formula	symmetry	case	experiment	method	volume [Å³/atom]
NbCuO$_4$	P2/c	-	-	r²SCAN	10.8
Al$_4$RhYLaSi$_2$	P4/nmm	-	-	r²SCAN	19.5
TaSiO$_4$	C2	-	-	r²SCAN	13.7
CuHg3AlO5	P21	-	-	r2SCAN+rVV10	13.7
WMnZn$_2$S$_6$	P$\bar{3}$	-	-	r2SCAN+rVV10	19.1
Zr$_5$Ge$_4$	P4$_1$2$_1$2	-	-	r²SCAN	19.3
BiBaCs	P4/nmm	-	-	r2SCAN+rVV10	53.8
TaBF8	P-1	-	-	r2SCAN+rVV10	12.7
Sc$_3$BiO$_6$	P2$_1$/m	-	-	r2SCAN+rVV10	12.7
CrMo$_2$V	P4/nmm	ISPIN = 1	-	r²SCAN	14.0
Co$_4$CN$_5$	P$\bar{4}$m2	-	-	r²SCAN	10.5
AlNbZr	Cm	ISPIN = 1	-	r²SCAN	18.8
Al$_2$NiO$_5$	P2$_1$/m	-	-	r2SCAN+U	9.8
YMg$_2$O$_6$P	P$\bar{1}$	-	-	r2SCAN+rVV10	11.0
WGaLaO$_6$	P6$_3$/m	-	-	r²SCAN	13.1
ordered In$_{0.25}$Ga$_{0.75}$Sb	C2	-	-	r2SCAN+rVV10	29.9
Al$_4$GeC$_2$	Cmcm	-	-	r²SCAN	16.4
Nb$_3$Hf$_5$	Pmma	-	-	r²SCAN	20.8
Fe$_{11}$ZnBiO$_{19}$	P6$_3$mc	-	-	r2SCAN+U	11.0
orthoferrite FeYO$_3$	-	-	volume 11.19 Å³/atom (diffraction)	r²SCAN	11.2
Mn5Ir3Pd4	P4/mmm	-	-	r²SCAN	14.3
Tb2OI2	R-3m	-	-	rev-vdW-DF2	25.3
CrNiF$_6$	R$\bar{3}$	-	-	r2SCAN+rVV10	11.0
ZnMnCrTe3	P3m1	-	-	r2SCAN+rVV10	25.2
VAsO$_3$	Pnma	-	-	r2SCAN+U	10.9
BiAcOS$_2$	P4/nmm	-	-	vdW-DF3-opt2	23.8
MnAlSi	Cmcm	no spin	-	r²SCAN	12.4
Sn$_3$Sc$_2$Ba	P6/mmm	-	-	r²SCAN	28.7
Pb$_2$Ba$_5$Te$_4$	R$\bar{3}$m	-	-	optB86b-vdW	41.3
Be$_3$Pd$_2$Fe	P4/mmm	-	-	GGA-PBEsol	10.2
NbInF$_8$	I4/m	-	-	r2SCAN+rVV10	22.4
Ni2ZnAs2	P63mc	-	-	r2SCAN+rVV10	14.4